DFT results

Formula; Space group; System; lab value; Theory; Result
BaSrTi₂O₆; Cm; -; -; LDA; "length of lattice vector a 5.529 Å; b-axis lattice constant 5.526 Å; unit cell dimension c 7.807 Å"
Mg₂CdSe₂S; Cmc2₁; As_Se center, 25% As doping; -; r²SCAN; "length of lattice vector a 12.76 Å; b-axis lattice constant 7.297 Å; unit cell dimension c 6.703 Å; mean distance between the dopant and its 4 nearest neighbours 2.623 Å; volume change per atom 0.426 %"
IrSi; -; slab model of the (100) surface, with a thickness of about 8 Å; -; PBE; "length of lattice vector a 3.272 Å; b-axis lattice constant 6.312 Å; mean nearest-neighbour distance 2.389 Å; separation of the outermost nuclei along the surface normal 7.292 Å"
Fe2CoNi; Cmcm; -; -; PBE; "length of lattice vector a 5.388 Å; b-axis lattice constant 8.342 Å; unit cell dimension c 4.117 Å; calculated density 8.232 g/cm³; mean nearest-neighbour distance 2.429 Å; shortest interatomic distance 2.422 Å"
YScN₂; C2/m; -; -; PBEsol; "length of lattice vector a 10.95 Å; b-axis lattice constant 3.304 Å; unit cell dimension c 5.739 Å; calculated density 5.262 g/cm³; mean nearest-neighbour distance 2.283 Å; angle β between the conventional lattice vectors a and c 100.1 deg"
SnSi₂; I4̄m2; -; -; r²SCAN; "length of lattice vector a 4.103 Å; unit cell dimension c 17.54 Å"
VOCl; Pmmn; -; a = 3.295 Å (powder X-ray Rietveld refinement, on the paper's own axes), density 3.44 g/cm³ (FeOCl type, 298 K, pycnometer); r2SCAN+D3(BJ); "length of lattice vector a 3.321 Å; b-axis lattice constant 3.750 Å; unit cell dimension c 7.854 Å; calculated density 3.477 g/cm³; mean nearest-neighbour distance 2.097 Å; average interlayer distance d 7.854 Å"
CdZnO₂; P3m1; -; -; PBE; "length of lattice vector a 3.433 Å; unit cell dimension c 5.681 Å; calculated density 6.009 g/cm³; mean nearest-neighbour distance 2.044 Å; mean interatomic distance between cadmium and its 4 nearest neighbouring atoms 2.192 Å"